r2SCAN+rVV10 run on GaTe1−xSx (x = 0.886) in #194, randomly mixed alloy (remark: The cell didn't keep the structure that is given, since the atoms of one kind of site moved 0.13 Å together, so its values are those of a distorted form) finished: volume per atom = 23 Å3/atom
r2SCAN run on In2O2.812Se0.188 in #206, randomly mixed alloy finished: volume per atom = 14 Å3/atom
r2SCAN run on orthorhombic RuB2 finished: volume per atom = 9 Å3/atom [expt.: volume 8.97 Å³/atom (diffraction)]
r2SCAN+U+rVV10 run on VMoxP1−xO5 (x = 0.25) in #85, randomly mixed alloy finished: volume per atom = 11 Å3/atom
r2SCAN+rVV10 run on InBiSe3 in #160 finished: volume per atom = 27 Å3/atom
r2SCAN run on wurtzite GaAs in P63mc finished: volume per atom = 23 Å3/atom [expt.: GaAs (F-43m): volume 22.59 Å³/atom (diffraction)]
r2SCAN run on BaOs2P2 in I4/mmm finished: volume per atom = 20 Å3/atom
r2SCAN+rVV10 run on CuAsBr in #166 finished: volume per atom = 23 Å3/atom